Computed values

compound & symmetry & case & measured & functional & remark & result \\
\hline
SrCa$_5$Se$_6$ & C2/m & - & - & HSE06 & - & a 7.349 Å; length of lattice vector b 12.73 Å; c-axis lattice parameter 7.347 Å; ρ 3.905 g/cm³; average distance from each atom to its closest neighbor 2.960 Å; conventional unit cell angle β 109.5 ° \\
KNbO3 & Pm & Zr substituting for K, 1 in 6 & - & r2SCAN & doubtful: the moment doesn't fit the electron count, so bands are partly filled on this k-mesh & total magnetic moment per cell 0.666 μ_B; maximum site-projected spin moment 0.118 μ_B \\
gamma-nickel orthosilicate & - & - & Ni2SiO4 (Pnma): ordered moment 2.08 μB (for Ni, 2 K, neutron powder diffraction) & DD-PBE0 & - & computed widest gap in the density of states around E$_F$ 3.747 eV; computed HOMO-LUMO gap 3.747 eV; maximum site-projected spin moment 1.695 μ_B \\
BiSbTe2O7 & C2 & - & - & MVS & - & electron effective mass m* 0.77 mₑ \\
Ti3Co2 & P4/mmm & (110) surface, 4.2 Å film & - & r2SCAN & doubtful: two programs disagree under PBEsol & DOS near E$_F$ (about ±0.2 eV) 0.813 states/eV per atom; maximum site-projected spin moment 1.113 μ_B \\
TaMo(100) & P4/nmm & 8.0 Å slab & - & HSE06 & - & computed E$_g$ 0.00 eV \\
zinc-blende gallium nitride & - & Sc$_{\mathrm{Ga}}$ center, on 1 of 16 sublattice sites & - & HSE06 & doubtful: it includes the strain energy of another functional's geometry & substitutional energy -1.87 eV \\
Ti$_3$Se(100) & I$\bar{4}$ & 10.1 Å slab & - & SevenNet-l3i5 (machine-learned potential) & - & surface energy σ 1.34 J/m^2 \\
Ba$_3$Sr$_2$In$_4$ & P$\bar{3}$m1 & - & - & PBEsol & - & DOS near E$_F$ (about ±0.2 eV) 0.650 states/eV per atom; arithmetic mean of the Voigt and Reuss shear moduli 14.85 GPa; Young's modulus E in the Hill approximation 36.80 GPa; C11 50.08 GPa; C12 15.20 GPa; C13 8.28 GPa \\
Sc$_4$InAlN$_6$ & P3m1 & P$_{\mathrm{N}}$ center (site 1 of 6), on 1 of 24 sublattice sites & - & r2SCAN & - & substitutional energy 3.94 eV \\
CuGa$_3$P$_2$Se$_2$ & P$\bar{4}$m2 & - & - & PET-OMAD-S (machine-learned potential) & - & arithmetic mean of the Voigt and Reuss shear moduli 35.99 GPa; Young's modulus E in the Hill approximation 92.80 GPa; C11 128.7 GPa; C12 34.07 GPa; C13 57.62 GPa; C33 103.9 GPa \\
CaInGe & P6$_3$/mmc & Ca$_{\mathrm{In}}^{×}$ center, cell size N$_{atoms}$ = 36 & - & HSE06 & - & DOS near E$_F$ (about ±0.4 eV) 0.117 states/eV per atom \\